| Crystal | observed | Functional | Aggregate shear modulus [GPa] | Polycrystalline Young's modulus E [GPa] | ν_iso | C11 [GPa] | C12 [GPa] | C13 [GPa] |
|---|---|---|---|---|---|---|---|---|
| 2H-molybdenum diselenide | C11 = 191 GPa (single crystal, micro-Brillouin light scattering), C12 = 49 GPa (single crystal, micro-Brillouin light scattering) | vdW-DF2 | 20.9 | 53.0 | 0.266 | 134 | 38.0 | 9.3 |